In experiments on MgAl2O4 (spinel, Fd-3m), the bulk modulus is 197.9 GPa (298 K, adiabatic). Calculations on MgAl₂O₄ (space group I4̄2d) with r²SCAN yield a bulk elastic modulus of 143 GPa.
Calculations on Tl₂SiF₆ (space group Fm3̄m) with r2SCAN+rVV10 yield a shear modulus μ of 7 GPa and an elastic modulus of 19 GPa.
With r²SCAN, we obtain for MoFe₃Au₃ZnSn (space group P4mm) a formation enthalpy of -0.03 eV/atom.
Measurements on Tl4SnS4 (P21/c) find a volume of 28.52 Å³/atom (293 K, diffraction). With r2SCAN+rVV10, we obtain for Tl₄SnS₄ (space group C2/m) a V/N of 26.1 Å3/atom.
Calculations on Ti4O3N2 (space group Pmmn) with r²SCAN yield a largest site-resolved magnetic moment of 0.32 μ_B, a magnetisation μ0M of 0.00 T, an absolute DOS spin polarization at EF of 0.00 % and a ferromagnetic stabilization energy relative to the lowest competing magnetic order of -7 meV per magnetic atom.
Calculations on Y₃GaO₆ (space group P1̄) with r2SCAN+U yield a formation enthalpy of -3.42 eV/atom.
With r2SCAN+rVV10, we obtain for VBi3 (space group Pnma) a largest site-resolved magnetic moment of 1.79 μ_B, a magnetisation μ0M of 0.00 T, an absolute DOS spin polarization at EF of 0.00 % and a ferromagnetic stabilization energy relative to the lowest competing magnetic order of -182 meV per magnetic atom.
With r²SCAN, we obtain for Li₂Ti₃Sb₂Te₂ (space group P3̄m1) a mass per unit volume of 5.34 g/cm^3, an energy above the lowest-energy combination of other phases of 105 meV/atom, a cohesive energy (E_coh) of 3.71 eV/atom and an electronic DOS g(EF) of 0.15 per eV per atom.
With r2SCAN+U+rVV10, we obtain for V(AsO₄)F (space group C2/c) a formation enthalpy of -2.00 eV/atom.
With r2SCAN+rVV10, we obtain for GaP₃N₆ (space group P2₁) a formation enthalpy of -0.53 eV/atom.
With r²SCAN, we obtain for CsFe₄S₈ (space group P1) a magnetization M of 0.01 μ_B/atom.
With r²SCAN, we obtain for the (101̄0) surface of AlTi₄N₃ MAX phase a vacuum work function of 3.48 eV.
With r²SCAN, we obtain for RaBiO3 (space group R-3) a formation enthalpy of -1.94 eV/atom.
Calculations on YFe₂GaGe (space group I4mm) with revTPSS yield a magnetization M of 0.00 μ_B/atom.
Calculations on Cd₂VSbO₆ (space group P2₁/c) with r2SCAN+U yield a bulk elastic modulus of 188 GPa.
Calculations on Mg₃NiSb (space group R3m) with r2SCAN+rVV10 yield an energy above the lowest-energy combination of other phases of 62 meV/atom and an electronic DOS g(EF) of 0.32 per eV per atom.
Calculations on AlZr₂Se₆ (space group P1̄) with r2SCAN+rVV10 yield a magnetization M of 0.00 μ_B/atom.
With r²SCAN, we obtain for Mn₂FeN₂ (space group I4/mmm) a bulk elastic modulus of 147 GPa.
Calculations on V3Mn3Fe4Si2C2 (space group F-43m) (double counting: fixed, bands: r2scan, kelvin: 600) with r2SCAN+DMFT at 600 K with a fixed double counting, paramagnetic yield a DMFT spectral gap in the paramagnetic state of 0.0 eV.
With r²SCAN, we obtain for Ga₅C₄ (space group P1̄) a V/N of 15.5 Å3/atom.
With r2SCAN+rVV10, we obtain for Ge₂SiP₄ (space group P3̄m1) a formation enthalpy of 0.05 eV/atom.
With r²SCAN, we obtain for Fe6Si2B (space group P-62m) a shear modulus μ of 105 GPa and an elastic modulus of 269 GPa.
With r²SCAN, we obtain for Ti2NiGe2 (space group P63/mmc) a mass per unit volume of 6.53 g/cm^3, an energy above the lowest-energy combination of other phases of 283 meV/atom, a cohesive energy (E_coh) of 4.79 eV/atom and an electronic DOS g(EF) of 0.31 per eV per atom.
Calculations on Lu₂CuFeO₅ (space group P6̄m2) with r2SCAN+U yield a calculated direct band gap of 1.76 eV.
Calculations on CoScZrO₅ (space group P1̄) with r2SCAN+U yield a mass per unit volume of 5.35 g/cm^3 and an energy above the lowest-energy combination of other phases of 29 meV/atom.
Calculations on CdZnO₂ (space group P4̄m2) with r²SCAN yield a shear modulus μ of 25 GPa and an elastic modulus of 71 GPa.
Calculations on CdSn₂As₂ (space group C2) with r2SCAN+rVV10 yield a mass per unit volume of 5.66 g/cm^3, an energy above the lowest-energy combination of other phases of 12 meV/atom, a cohesive energy (E_coh) of 3.01 eV/atom and an electronic DOS g(EF) of 0.00 per eV per atom.
Calculations on FeAl15C12 (space group R3m) with r²SCAN yield a bulk elastic modulus of 170 GPa.
Calculations on TlPd₂TiO₅ (space group Imma) with r²SCAN yield a magnetization M of 0.00 μ_B/atom.
Calculations on Al₂SiN₃ (space group Pmn2₁) with r²SCAN yield a V/N of 11.1 Å3/atom.
With r2SCAN+rVV10, we obtain for the (1-20) surface of Tl2Re3Cl18 (space group P1) (remark: may be polar) a surface energy γ of 0.15 J m⁻².
With r2SCAN+rVV10, we obtain for SrAg₂F₄ (space group R3̄m) a magnetization M of 0.00 μ_B/atom.